DFT results

Sn2GeTe3 [P-3m1, #164], (11-20) biaxial strain, ε = +2% / DFT (PBEsol) / unit cell dimension a 4.374 Å / length of lattice vector c 11.06 Å / volumetric mass density 6.383 g/cc / mean nearest-neighbour distance 3.068 Å / shortest Ge–X distance (X in the first shell) 2.991 Å / longest Ge–neighbour distance in the first coordination sphere 3.041 Å
TiMo2ReS8 [Pmm2, #25], (010) biaxial strain, ε = -0.5% / PBE+D3(BJ) / unit cell dimension a 3.170 Å / lattice parameter b 11.68 Å / length of lattice vector c 5.496 Å / volumetric mass density 5.572 g/cc / mean nearest-neighbour distance 2.388 Å / shortest Re–X distance (X in the first shell) 2.383 Å
Ti2Pt2SSe7 [P3m1, #156] / PBE+D3(BJ) / unit cell dimension a 3.620 Å / length of lattice vector c 21.55 Å / volumetric mass density 7.271 g/cc / mean nearest-neighbour distance 2.516 Å
Ga2AlSb3 [C2/m, #12], (001) biaxial strain, ε = -2% / DFT (r2SCAN) / unit cell dimension a 5.868 Å / lattice parameter b 5.585 Å / length of lattice vector c 8.322 Å / volumetric mass density 6.490 g/cc / mean nearest-neighbour distance 2.793 Å / shortest Sb–X distance (X in the first shell) 2.793 Å
RuTiS4 [Cmmm, #65], at a pressure of 2.5 GPa / DFT (PBEsol) / unit cell dimension a 7.779 Å / lattice parameter b 7.832 Å / length of lattice vector c 3.465 Å / volumetric mass density 4.361 g/cc / mean nearest-neighbour distance 2.314 Å
monoclinic RhBi2, (001) biaxial strain, ε = +1.5% / DFT (r2SCAN) / unit cell dimension a 7.059 Å / lattice parameter b 6.969 Å / length of lattice vector c 6.976 Å / volumetric mass density 11.40 g/cc / mean nearest-neighbour distance 2.731 Å / shortest Rh–X distance (X in the first shell) 2.702 Å [experiment: RhBi2 (monoclinic alpha phase, P21/c): a = 6.924, b = 6.795, c = 6.959 Å (single crystal, single-crystal X-ray diffraction, on the paper's own axes); unstrained RhBi2 (α, P21/c): density = 11.94 g/cm³ (X-ray)]
zinc-blende BN, ε_[111] = +3%, uniaxial / DFT (PBEsol) / unit cell dimension a 3.636 Å / volumetric mass density 3.432 g/cc / mean nearest-neighbour distance 1.563 Å / shortest B–X distance (X in the first shell) 1.563 Å / longest B–neighbour distance in the first coordination sphere 1.608 Å / mean transverse strain ε_trans -0.206 % [experiment: BN (zinc blende, F-43m): a = 3.615 Å (high-pressure form); unstrained BN (c-BN, F-43m): density = 3.487 g/cm³ (298 K)]
Pb2ZrHfO6 [P4mm, #99], (001) biaxial strain, ε = -0.5% / DFT (PBE) / unit cell dimension a 4.134 Å / length of lattice vector c 8.584 Å / volumetric mass density 8.829 g/cc / mean nearest-neighbour distance 2.148 Å / shortest O–X distance (X in the first shell) 1.976 Å / longest O–neighbour distance in the first coordination sphere 2.279 Å
ScGe2SbTe5 [P3m1], +1.2% biaxial strain in the (0001) plane / rev-vdW-DF2 / unit cell dimension a 4.265 Å / length of lattice vector c 16.90 Å / volumetric mass density 5.927 g/cc / mean nearest-neighbour distance 2.944 Å / shortest Ge–X distance (X in the first shell) 2.922 Å / longest Ge–neighbour distance in the first coordination sphere 3.115 Å
KCoGe2O6 [C2/c, #15] / PBE+U / unit cell dimension a 10.42 Å / lattice parameter b 9.377 Å / length of lattice vector c 5.607 Å / conventional-cell β 107.8 degrees
CuO [P42/mmc, #131], (001) biaxial strain, ε = -1.5% / DFT (PBE) / unit cell dimension a 2.913 Å / length of lattice vector c 5.239 Å / volumetric mass density 5.943 g/cc / mean nearest-neighbour distance 1.959 Å / shortest Cu–X distance (X in the first shell) 1.959 Å / longest Cu–neighbour distance in the first coordination sphere 1.959 Å [experiment: unstrained CuO (monoclinic, C2/c): density = 6.45 g/cm³ (293 K)]
TaWMo2Se8 [P-6m2, #187] / PBE+D3(BJ) / unit cell dimension a 3.317 Å / length of lattice vector c 25.39 Å / volumetric mass density 8.159 g/cc / mean nearest-neighbour distance 2.547 Å / shortest W–X distance (X in the first shell) 2.542 Å / longest W–neighbour distance in the first coordination sphere 2.542 Å